Simulation summary

Within GGA-PBEsol, MgCdO2 (R3m) (at 2 GPa) (remark: doubtful) is found to have a static dielectric constant κ of 8.5. Within r2SCAN meta-GGA, 8H-zinc monosulfide (under biaxial strain of +1.6% in the (11-20) plane) is found to have a static dielectric constant κ of 8.8. Experiment gives unstrained ZnS (F-43m) a static permittivity of 8.32 (experimental value quoted from earlier work). Ba2H2BrCl3 (Pm) was studied in GGA-PBEsol, where its static dielectric constant κ equals 8.7. Within GGA-PBEsol, KTlSeS (Ima2, no. 46) (+2.25% strain applied along the [010] axis) (remark: doubtful) is found to have a static dielectric constant κ of 12.7. Within r2SCAN+D3(BJ), ZnIn2HfO6 (R3, no. 146) is found to have a static dielectric constant κ of 15.9. CdAgRhH6 (F-43m) was studied in r2SCAN meta-GGA, where its static dielectric constant κ equals 33.6. Within r2SCAN meta-GGA, ordered Sc2Se1.5S0.5Te (C2, no. 5) ((010) in-plane biaxial strain of +2%, no out-of-plane cell relaxation) is found to have a static dielectric constant κ of 22.3. Within GGA-PBEsol, AuGaS2 (I-42m) is found to have a static dielectric constant κ of 9.8. Ba2Cu2Cd2S5 (C2/m, no. 12) (+2% strain applied along the [001] axis) was studied in r2SCAN meta-GGA, where its static dielectric constant κ equals 14.8. MgAg2SiS4 (I-42m, no. 121) (under 1 GPa) was studied in GGA-PBEsol, where its static dielectric constant κ equals 8.4. Within r2SCAN meta-GGA, KRbAg2O4 (Amm2) (at 2.5 GPa) is found to have a static dielectric constant κ of 6.6. Cd2Zr3O8 (C2/m) was studied in GGA-PBEsol, where its static dielectric constant κ equals 19.1.